Computed values

C4N4Se in Cmcm by r2SCAN+rVV10 -> volume per atom 18 Å³ per atom
CsNiPdF5 in Imma by r2SCAN+U -> total magnetic moment per atom 0.0 μB per atom
KLi2As in R-3m by r2SCANh -> calculated energy gap 1.3 eV
SrHgF4 in Pmc21 by r2SCAN+rVV10 -> total magnetic moment per atom 0.0 μB per atom
VFeCo2 in Fm-3m by r²SCAN -> bulk modulus B 207 GPa
Sr2FeH6 in Fm-3m, gap: G0W0, wavelength: 589, thickness: 500 by r2SCAN with independent particles and G0W0's gap -> electronic contribution to the relative permittivity at the independent-particle level 3.90
MgCdRe3N6 in R3 by r²SCAN -> mass per unit volume 10.53 g/cm3, E_coh per atom 5.13 eV per atom, total DOS at the Fermi energy 0.23 per eV per atom
K4NiO4 in I-42m by r²SCAN -> formation enthalpy -1.2 eV per atom
LiGaS2 in I-42d by r²SCAN -> me* 0.41 m0
KAgPdF6 in I-4 by HSE -> calculated energy gap 3.5 eV
CsCuSe in Cmcm by HSE06+D3 -> formation enthalpy -0.8 eV per atom
MnFe4Si3 in Cmcm by r²SCAN (remark: the magnetic order is undecided) -> maximum local magnetic moment 3.33 μ_B, saturation magnetization 0.00 T, magnitude of the spin polarization at the Fermi level 0.0 %, ferromagnetic stabilization energy relative to the lowest competing magnetic order -2 meV per magnetic atom; vs measured: MnFe4Si3 (alloy, P63/mcm): saturation moment per atom = 0.9523 μB (20 K, vibrating-sample magnetometry)